DFT results

RuNi3Co2 [P3m1] was studied in PBEsol, where its volume per atom equals 11.0 Å3/atom. Within PBEsol, chalcopyrite silver aluminium sulfide [I-42d, No. 122] is found to have a volume per atom of 20.7 Å3/atom. As measured, it has a volume of 20.80 Å³/atom (diffraction). Within MACE-MPA-0 (machine-learned potential), Hf2RuPdP2 [Pmm2] is found to have a volume per atom of 17.7 Å3/atom. Pb4PtS2Se3 [R3m] was studied in PET-OMat-S (machine-learned potential), where its volume per atom equals 25.8 Å3/atom.